Simulation summary

Be2SnSiAs4 [I-4], biaxially strained by -0.8% in the (110) plane; HISS; calculated band gap: 1.6 eV
Ag4Sn2S2Te3Se [P1]; HISS; effective mass of electrons: 0.14 m0
Ca3Mg4Ag2La3 [Imm2]; HISS; mean atomic volume: 30 Å³/atom
SrPdCuGe2 [I-4m2], at 4 GPa; PET-OMAD-S (machine-learned potential) (remark: without LO-TO splitting); ω_max(Γ): 231 cm-1
Y4ZnGa3 [P4/mmm]; r2SCAN; lattice constant a: 5.042 Å; lattice constant c: 7.115 Å; mass density: 5.787 g/cm^3; average nearest-neighbor distance ⟨d_NN⟩: 3.083 Å
MgScCo2Ni2 [Imm2]; PET-OMat-S (machine-learned potential); mean atomic volume: 13 Å³/atom
Hg4SSe2Te [R3m]; PBEsol; mean atomic volume: 29 Å³/atom
CuCl3 [C2/m], -2.4% [001] uniaxial strain; r²SCAN+D4; net magnetic moment μ: 0.0 Bohr magnetons per atom
tetragonal scheelite BVO, biaxially strained by -2% in the (001) plane; HSE06; calculated min. direct gap: 3.338 eV
GaAl2N2Sb [I-4m2]; revTPSS; density of states within about 0.2 eV of the Fermi energy: 0.460 states/eV per atom
antifluorite sodium sulphide [Fm-3m]; PBEsol; mean atomic volume: 23 Å³/atom; vs measured: volume = 23.39 Å³/atom (diffraction)
HfAu6Ga [P4/mmm]; HSE03; density of states within about 0.2 eV of the Fermi energy: 0.306 states/eV per atom
Ta2PtCu3 [R-3m], constrained to the Ta2PtAl3 lattice; HSE06; lowest optical-branch frequency at the BZ center (negative for an imaginary mode): -44.93 cm-1
Ca2SnTe2Se [C2/m]; r2SCAN; mean atomic volume: 31 Å³/atom
BaY2O4 (barium yttrium oxide) [Fd-3m], biaxially strained by +2.25% in the (110) plane; r2SCAN; calculated min. direct gap: 4.166 eV
LuScN2 [P3m1]; PET-OMat-S (machine-learned potential); elastic modulus C44: 140.3 GPa; Voigt-Reuss-Hill Poisson ratio ν_VRH: 0.196; longitudinal sound speed in the polycrystalline material: 6.716 km/s; aggregate shear-wave velocity V_S: 4.131 km/s; Debye characteristic temperature from elastic data: 585.0 K
SnPtS4 [P-3m1], +3% [1-100] uniaxial strain; HSE06+D3(BJ); calculated min. direct gap: 2.102 eV
Sn4S7Te [Pm]; rVV10; lowest optical-branch frequency at the BZ center (negative for an imaginary mode): 25.11 cm-1
VTa2NbC4 [P4/mmm]; SevenNet-l3i5 (machine-learned potential); G_VRH: 157.0 GPa; E_Hill: 407.7 GPa; elastic modulus C11: 550.2 GPa; elastic modulus C12: 299.5 GPa; elastic modulus C13: 162.3 GPa; elastic modulus C33: 684.3 GPa
Ca2ZnH3O3F3 [Cm]; TASK (remark: doubtful); harmonic mean of the directional hole effective masses: 5.687 m0
GaB2N2Sb [P3m1]; LAK (remark: doubtful: it includes the strain energy of another functional's geometry); formation energy per atom: 0.2 eV atom⁻¹
Cs2KAg3C6 [C2/m]; r2SCAN; effective mass of electrons: 0.50 m0
WTaAl10 [P312]; PET-OMat-S (machine-learned potential); elastic modulus C44: 104.2 GPa; Voigt-Reuss-Hill Poisson ratio ν_VRH: 0.183; longitudinal sound speed in the polycrystalline material: 6.468 km/s; aggregate shear-wave velocity V_S: 4.028 km/s; Debye characteristic temperature from elastic data: 526.2 K
ordered MnS0.4Te0.6 [R3m]; HSEsol (remark: not the ground state); max. atomic spin moment m_s: 4.659 μB
La2LuSnN [P4/mmm]; PBEsol; formation energy per atom: -1.0 eV atom⁻¹
MoReSi [P-62m]; LDA; calculated band gap: 0.0 eV
ZrS2Br2 [C2/m]; BEEF-vdW; formation energy per atom: -1.3 eV atom⁻¹
La3AlC [Pm-3m]; HISS; mean atomic volume: 29 Å³/atom
Al4BAs3P2 [R3m]; HSE06; effective mass of electrons: 0.16 m0
CuPF6 (copper(I) hexafluorophosphate) [Fm-3m]; optB88-vdW; Voigt-Reuss-Hill Poisson ratio ν_VRH: 0.419; longitudinal sound speed in the polycrystalline material: 4.196 km/s; aggregate shear-wave velocity V_S: 1.570 km/s; Debye characteristic temperature from elastic data: 217.4 K
L12 CrNi3, +2% [001] uniaxial strain; MEAM (force field); mean atomic volume: 11 Å³/atom
KYS2 [R-3m], +2% biaxial strain in the (11-20) plane; r2SCAN; strain energy per atom: 6.153 meV per atom; avg. in-plane stress (+ = tension): 1.849 GPa